At the OFR2 level, NiIrCoSi6 (space group P3m1) shows a volume per atom of 13.5 Å³/atom.
According to r2SCAN, Zr5S4 (space group I4/m) (at 20 GPa) has a calculated energy band gap of 0.00 eV.
At the PET-OMat-S (machine-learned potential) level, V7Ir (space group I4/mmm) shows a VRH shear modulus G of 66.38 GPa, an E_VRH of 179.6 GPa, a single-crystal elastic constant C11 of 285.7 GPa, a single-crystal elastic constant C12 of 186.0 GPa, a single-crystal elastic constant C13 of 139.6 GPa and a single-crystal elastic constant C33 of 328.7 GPa.
According to PBEsol, gadolinium orthoniobate (space group C2/c) (+1% uniaxial strain along [010]) has an a-axis lattice constant of 7.040 angstrom, a unit-cell edge length b of 11.14 angstrom, a cell length c of 5.072 angstrom, a mass density of 6.956 g/cm³, a mean nearest-neighbour distance of 1.956 angstrom and a shortest Gd–neighbor distance in the first coordination shell of 2.322 angstrom. Measurements on GdNbO4 (C2/c) find b = 11.09 Å (diffraction, on the paper's own axes).
According to SevenNet-l3i5 (machine-learned potential), Mg4SSe2Te (space group C2) has a VRH shear modulus G of 16.58 GPa, an E_VRH of 43.92 GPa, a maximum zone-centre vibrational frequency of the computational cell of 333.8 cm-1, an E − E(P-4m2 ordering) of -0.386 meV per atom, a ν (Hill average) of 0.324 and an aggregate compressional wave velocity VP of 4.516 km/s.
According to r2SCAN, ZnCd6S2Se5 (space group R3m) (-3.6% biaxial strain in the (0001) plane) has a calculated smallest valence-to-conduction band gap at the same k-point of 0.961 eV.
At the WC level, Si8Ge3C3Sn2 (space group Pm) (at 4.5 GPa) shows a density of electronic states g(E) within roughly 0.4 eV on either side of the Fermi level of 0.133 states/eV per atom.
According to r2SCAN+D3(BJ), Zr3Te2Se (space group C2/m) has a volume per atom of 23.7 Å³/atom.
At the r2SCAN level, iron palladium (space group Pm-3m) (remark: not the ground state) shows a density of electronic states g(E) within roughly 0.2 eV on either side of the Fermi level of 1.024 states/eV per atom, an avg. Fermi velocity vF of 3.378 10⁵ m/s, a spin polarization ratio near the Fermi energy of -78.56 % and a largest atomic spin magnetic moment of 3.263 Bohr magnetons. As measured, FePd (CuAu type, P4/mmm) has an ordered moment of 2.9 μB (for Fe, ordered state).
According to r2SCAN+rVV10, Ag2Sb2MnSe6 (space group C2/c) has a net spin moment of 0.36 μB per atom.
At the PET-OMat-S (machine-learned potential) level, TaCrSi3C5 (space group P3m1) shows a volume per atom of 11.3 Å³/atom.
According to MS0, RbCsBr2Cl4 (space group R-3m) has a formation energy from the elements of -1.21 eV per atom.
According to MACE-MPA-0 (machine-learned potential), Y3P2 (space group R-3m) has a wavenumber of the lowest-lying optical phonon at the Brillouin zone centre (negative if imaginary) of 84.56 cm-1.
According to PBEsol, Ag4Ru5 (space group I4/mmm) has a density of electronic states g(E) within roughly 0.2 eV on either side of the Fermi level of 0.869 states/eV per atom.
At the PBEsol level, Pd2Mn (space group Cmcm) (remark: not the ground state) shows a compression modulus of 165 GPa.
According to HISS, Ca2Rh (space group I4/mcm) has a density of electronic states g(E) within roughly 0.2 eV on either side of the Fermi level of 0.448 states/eV per atom and a total energy with respect to the Fm-3m structure of -115.4 meV per atom.
According to PET-OMat-S+D3(BJ) (machine-learned potential), CH2ClI (space group Pna21) (+0.5% biaxial strain in the (001) plane) has a volume per atom of 19.4 Å³/atom. Measurements on unstrained CH2ClI (Pna21) find a volume of 20.71 Å³/atom (180 K, diffraction).
At the r2SCAN level, Ga4B3N7 (space group R3m) shows a directional harmonic mean hole mass ⟨1/mh*⟩⁻¹ of 0.563 m₀.
According to PBEsol, bismuth tungsten oxide (space group Aea2) (-1.5% biaxial strain in the (001) plane) (remark: doubtful) has a conduction-band effective mass of 1.57 m₀.
At the PBEsol+D3 level, SrZnSi2O6 (space group R-3) (on the lattice of SrZnC2O6) shows a directional harmonic mean hole mass ⟨1/mh*⟩⁻¹ of 1.701 m₀.
At the rVV10 level, C2H6N10S2 (space group P-1) shows a calculated smallest valence-to-conduction band gap at the same k-point of 2.202 eV.
At the PBEsol level, GaInLa6 (space group P-6m2) shows a density of electronic states g(E) within roughly 0.2 eV on either side of the Fermi level of 1.223 states/eV per atom.
At the PBEsol level, Al3GaBAs5 (space group R3m) (R3m order with 7% unlike pairs) shows a formation energy from the elements of -0.19 eV per atom.
At the optB88-vdW level, Co5Ta4Ti (space group P4/mmm) shows a density of electronic states g(E) within roughly 0.2 eV on either side of the Fermi level of 0.982 states/eV per atom.
At the LDA level, Mo2VSi3C6 (space group P3m1) (+3% uniaxial strain along [1-100], other dimensions held) shows a density of electronic states g(E) within roughly 0.4 eV on either side of the Fermi level of 0.338 states/eV per atom.
At the r2SCAN level, InAgSr (space group P-62m) shows a single-crystal elastic constant C33 of 68.74 GPa, a single-crystal elastic constant C44 of 27.57 GPa, a ν (Hill average) of 0.281, an aggregate compressional wave velocity VP of 3.385 km/s, a polycrystalline transverse sound velocity of 1.869 km/s and an elastic-constant Debye temperature TD of 206.2 K.
At the WC level, In2TiZr3C2 (space group P3m1) shows a density of electronic states g(E) within roughly 0.2 eV on either side of the Fermi level of 0.296 states/eV per atom.
According to vdW-DF3-opt2, Sn2AgSb (space group R-3m) (-1.5% biaxial strain in the (0001) plane) has a density of electronic states g(E) within roughly 0.2 eV on either side of the Fermi level of 0.429 states/eV per atom and an avg. Fermi velocity vF of 9.439 10⁵ m/s.
According to HSE12s, Zn3HgS2Se2 (space group Pmm2) has a calculated smallest valence-to-conduction band gap at the same k-point of 1.758 eV, a directional harmonic mean hole mass ⟨1/mh*⟩⁻¹ of 0.360 m₀, a VRH shear modulus G of 27.16 GPa, an E_VRH of 71.64 GPa, a ν (Hill average) of 0.319 and an aggregate compressional wave velocity VP of 4.268 km/s.
According to PBEsol, A15 elemental tantalum has a density of electronic states g(E) within roughly 0.2 eV on either side of the Fermi level of 1.034 states/eV per atom.
At the TASK level, elemental manganese (space group P63/mmc) (at 15 GPa) shows a calculated energy band gap of 0.00 eV. Experiment gives Mn (β, P4132) at ambient pressure a band gap of 0 eV (metallic, no gap).
At the LAK level, SnZn6 (space group R-3m) (on the lattice of Ag6Sn) shows a calculated energy band gap of 0.00 eV.